compound; symmetry; case; experiment; method; remark; result
NbSeBr; F-43m; (001) surface, 5.2 Å film; -; DFT (PBE); doubtful: it includes the strain energy of another functional's geometry; surface energy 0.18 J/m²
MgZnO2; P4/mmm; -; -; DFT (PBEsol); -; "shear modulus (Hill average) 92.74 GPa; Young's modulus (Hill average) 234.4 GPa; energy of mixing from MgO and ZnO in the Fm-3m structure -2.157 meV/atom; Poisson's ratio (Hill average) 0.264; longitudinal speed of sound in a polycrystal 7.489 km/s; transverse speed of sound in a polycrystal 4.241 km/s"
In2GaSeS3; P3m1; ultrathin sheet, 1-layer slab; -; r2SCAN+D3(BJ); -; cleavage energy 0.29 J/m²
(110)-oriented B1 ZnO surface; -; thickness t = 10.7 Å; -; DFT (PBEsol); doubtful: it includes the strain energy of another functional's geometry; surface energy 1.63 J/m²
Mn2AlAs; P21; -; -; DFT (PBE); -; largest spin moment on one atom 2.146 μB
Mg2SSe; R3m; H_i (q = 0) defect, 32-site supercell; -; SCAN; -; "calculated widest gap near the Fermi level 1.422 eV; calculated gap between filled and empty levels 1.422 eV"
SiGe; Pmma; Li_i (q = 0) defect, supercell size: 32 atoms, chemical potential limit: Ge-rich; -; revPBE; doubtful: it includes the strain energy of another functional's geometry; formation energy 0.40 eV
Pb2SeTe; P-1; P_Se defect, 1 out of 8; -; DFT (r2SCAN); doubtful: the cells may differ in a second way, such as a distortion that only some of them made, so their differences needn't come from the stated change; substitution energy 1.96 eV
MgPbO2; P4/nmm; Pb_Mg (q = 0) defect, 32-site supercell; -; revPBE; -; "calculated widest gap near the Fermi level 1.904 eV; calculated gap between filled and empty levels 1.904 eV"
(100)-oriented GaPSe4 surface; I-4; thickness t = 12.0 Å; -; DFT (PBEsol); doubtful: it includes the strain energy of another functional's geometry; surface energy 0.32 J/m²
CsKCd2Cl6; Fm-3m; -; -; TPSS; doubtful; hole mass (harmonic mean over directions) 0.586 m_e
(010)-oriented In2ScAlN4 surface; Cm; thickness t = 8.6 Å; -; DFT (PBE); -; electron affinity 3.77 eV
Ca2Mn3O8; C2/m; -; a = 11.023, b = 5.846, c = 4.943 Å (300 K, neutron powder diffraction, on the paper's own axes); DFT (r2SCAN); -; "lattice constant a 11.05 Å; lattice constant b 5.833 Å; lattice constant c 4.941 Å; density 4.128 g/cm³; mean distance to the nearest neighbour 1.942 Å; β of the conventional cell 109.6 °"
Sc3Sb2AsSe3Te6; -; ultrathin sheet; -; rSCAN; doubtful: it includes the strain energy of another functional's geometry; formation energy -0.82 eV per atom
In3GaP4; Amm2; Sn substituting for Ga, under -0.75% of biaxial strain in the (001) plane, 1 in 4; -; rSCAN; doubtful: it includes the strain energy of another functional's geometry; substitution energy 1.56 eV
HfTiSe4; Pc; -; -; MACE-MPA-0 (machine-learned potential); -; formation energy -1.03 eV per atom
zinc-blende CdTe; F-43m; -; volume = 34.01 Å³/atom (diffraction); DFT (PBE); -; volume 35.9 Å³ per atom
Ge2C3; R3m; ultrathin sheet, 1-layer slab; -; PET-OMat-S (machine-learned potential); doubtful: it includes the strain energy of another functional's geometry; formation energy 0.79 eV per atom
CdZn3S4; P3m1; neutral Cd vacancy, 32-atom cell; -; DFT (PBEsol); -; "mean outward shift of the defect site's first shell of neighbours -0.209 Å; largest shift of a host atom 0.247 Å"
Na2CdSi; F-43m; (110) surface, 4.9 Å film; -; DFT (PBE); doubtful; density of states within about 0.2 eV of the Fermi level 0.107 states/eV per atom
BiSb5S4Te5; P1; V_Sb (q = 0) defect (site 3 of 5), 30-site supercell; -; optB88-vdW; -; "calculated widest gap near the Fermi level 0.284 eV; calculated gap between filled and empty levels 0.000 eV"
(001)-oriented AuO2 surface; I41/amd; thickness t = 11.8 Å; -; SevenNet-l3i5 (machine-learned potential); -; surface energy 1.15 J/m²
cubic CaTiO3; Pm-3m; -; CaTiO3 (Pnma): bulk modulus = 179 GPa; DFT (r2SCAN); -; bulk modulus 195 GPa
Ga2AlPAs2; P3m1; (11-20) surface, 8.0 Å film; -; DFT (PBEsol); -; ionization potential 5.25 eV